Computed values

We ran BEEF-vdW, on RPBE's structures on the Au5 Sn2 (001) surface in #15 (slab: large) and found that its energy of adsorption Ead of oxygen at the BEEF-vdW level is 0.86 eV, its adsorption energy ΔE_ads of OH calculated with the BEEF-vdW functional is 0.06 eV and its difference in adsorption energies (O minus OH) at the BEEF-vdW level is 0.79 eV.

When Dy1 F1 Se1 in #129 is calculated with HSE06+D3, the volume per atom is 16.8 A^3/atom.

We ran r2SCAN0 on Ag1 Ca7 O16 in #1 and found that its calculated electronic band gap is 2.27 eV.

When Cl at an interstitial site in Hf1 N1 Ta1 in #129 is calculated with DFT (r2SCAN) (remark: with the framework broken), the binding energy of an extra chlorine atom to the host lattice is -1.58 eV.

When O6 Sc3 V1 in #73 is calculated with r2SCAN+U, the ρ is 4.06 g/cm³.

When B2 Ti2 Zn1 in #65 is calculated with DFT (PBEsol), the ρ is 5.56 g/cm³, the decomposition energy (negative if stable) is -10 meV atom⁻¹ and the D(EF) is 0.30 per eV per atom.

When Pb4 Se5 Tl1 in #139 is calculated with r2SCAN+rVV10, the formation energy is -0.60 eV/atom.

We ran DFT (r2SCAN) on ScTi5N4 in C2/m and found that its ρ is 4.85 g/cm³, its decomposition energy (negative if stable) is 67 meV atom⁻¹, its cohesive energy (E_coh) is 6.30 eV/atom and its D(EF) is 0.40 per eV per atom.

We ran hybrid DFT (HSE06) on Zn2InGaO5 in P63/mmc and found that its calculated minimum direct band gap is 3.06 eV and its calculated band gap with SOC is 3.05 eV. Experimentally, it has a band gap of 3.16 eV (powder, diffuse reflectance).

When the (211) surface of HfZr5Si4 in P4/m is calculated with DFT (r2SCAN) (remark: on (211), O next to Zr, H to Si and Zr), the dissociation barrier of adsorbed H2O (r2SCAN) is 0.13 eV, the dissociative chemisorption energy of H2O with fragments on neighbouring sites at the r²SCAN level is -2.77 eV and the r2SCAN TS energy for H2O dissociation relative to the gas-phase molecule and clean surface is -1.167 eV.

When Hf3 Ir1 N1 in #63 is calculated with DFT (r2SCAN), the K0 is 201 GPa.

We ran r2SCAN+rVV10 on Al4 As1 Bi3 in #121 (remark: with spin-orbit coupling) and found that its decomposition energy (negative if stable) is 75 meV atom⁻¹.